crystal, symmetry, case, functional, result, lab value
orthorhombic Ga2NP, Pmn21, -, SCAN, computed band gap 0.0 eV, -
HfZrGe2O8, I-4, "Nb substituting for Ge (site 1 of 2), 1 in 4", PBE, net spin moment of the cell 1 μB, -
defect stannite ZnIn2Se4 (101), I-42m, 5.1 Å thick film, PBE+D3, computed band gap 1.4 eV, "ZnIn2Se4 (I-42m): band gap 1.82 eV (film, 293 K, optical absorption)"
Rb2In2Br3F3, R3m, -, PBEsol, volume 27 Å³/atom, -